crystal & symmetry & case & method & remark & result & experimental value \\
\hline
Pt₂NiAg₃ & C2/m & - & r²SCAN & - & mean atomic volume 15.3 Å³ per atom & - \\
W₂RuPt₉ & P4/mmm & - & GGA-PBEsol & - & bulk modulus K 300 GPa & - \\
Na₂AgTlF₆ & R3 & at 5 GPa & GLLB-SC & - & theoretical bandgap energy 3.66 eV & - \\
Mo₄RhPt & F4̄3m & - & r²SCAN & - & theoretical bandgap energy 0.00 eV & - \\
LiSr₂AuO₄ & P4/mmm & - & HSE & - & theoretical bandgap energy 3.04 eV & - \\
Cd₇S₅Se₂ & C2/m & - & GGA-PBEsol & - & ΔHf -0.53 eV atom⁻¹ & - \\
magnesium boronitride & P4/mmm & +1.5% uniaxial strain along [001], other dimensions held & HSE & - & theoretical smallest direct gap 1.698 eV; strain energy 2.015 meV atom⁻¹; stress along the uniaxial loading direction (positive for tension) 4.231 GPa & - \\
CrCo7 & P-6m2 & - & r²SCAN & doubtful & bulk modulus K 112 GPa & - \\
La₂S₂Te & I4/mmm & - & HSE & doubtful: it includes the strain energy of another functional's geometry & ΔHf -2.03 eV atom⁻¹ & - \\
TaW₂SnS₈ & P3m1 & +2% uniaxial strain along [11-20] & r2SCAN+D3(BJ) & - & DOS within ~0.4 eV of EF 0.201 states/eV per atom; strain energy 4.385 meV atom⁻¹; stress along the uniaxial loading direction (positive for tension) 3.659 GPa & - \\
NaAuSe & Cmcm & - & BEEF-vdW & - & CBM effective mass 0.52 m₀ & - \\
Ir₂InB & Cmcm & +1% uniaxial strain along [010] & r²SCAN & doubtful: the average over energy may be far from the value at the Fermi level itself, and can even change the other way & DOS within ~0.2 eV of EF 0.292 states/eV per atom & - \\
MgZn5S4Se2 & P3m1 & - & evGW0@PBEsol & - & theoretical bandgap energy 2.88 eV & - \\
BaSrMgH₆ & P3m1 & - & N12 & - & ΔHf -0.28 eV atom⁻¹ & - \\
Ni6AgCu & C2/m & - & GGA-PBEsol & - & mean atomic volume 11.3 Å³ per atom & - \\
Ru₃Pt & Imm2 & +4.5% shear strain between [100] and [010] & r²SCAN & - & DOS within ~0.2 eV of EF 1.028 states/eV per atom; ⟨vF⟩ 3.980 10⁵ m/s; strain energy 10.06 meV atom⁻¹; shear stress 5.166 GPa & - \\
8H-zinc(II) sulfide & P6₃mc & - & HSE & - & mean atomic volume 19.9 Å³ per atom & volume = 19.71 Å³/atom (8-layer polytype, diffraction) \\
L12 TiPd₃ & - & -1% biaxial strain in the (111) plane & optPBE-vdW & - & DOS within ~0.2 eV of EF 0.659 states/eV per atom; ⟨vF⟩ 1.988 10⁵ m/s; strain energy 3.578 meV atom⁻¹; average of the two in-plane principal stresses (tension taken as positive) -3.760 GPa & - \\
Fe₂Ni₇ & P6̄2m & - & GGA-PBEsol & - & ΔHf 0.00 eV atom⁻¹ & - \\
FeCo10Ni & Pmm2 & at 15 GPa & HSEsol & - & DOS within ~0.4 eV of EF 0.306 states/eV per atom; spin polarization P close to the Fermi level -37.22 %; largest atomic spin magnetic moment 3.048 μB & - \\
MgZn4Se4Te & R3m & - & r²SCAN & - & directional harmonic mean hole mass ⟨1/mh*⟩⁻¹ 0.454 m₀ & - \\
MgHg₅S₆ & C222 & - & HSE & doubtful: it includes the strain energy of another functional's geometry & ΔHf -0.43 eV atom⁻¹ & - \\
ordered Mg₀.₅Hg₀.₅Te & Fdd2 & - & r²SCAN & - & mean atomic volume 34.6 Å³ per atom & - \\
Pd₇Cu₂ & C2/m & - & PBEsol+DMFT & - & maximum PM-phase persistent d-shell moment 0.116 μB; maximum short-time (τ = 0) d-shell moment 0.701 μB; effective mass enhancement 1.156 & - \\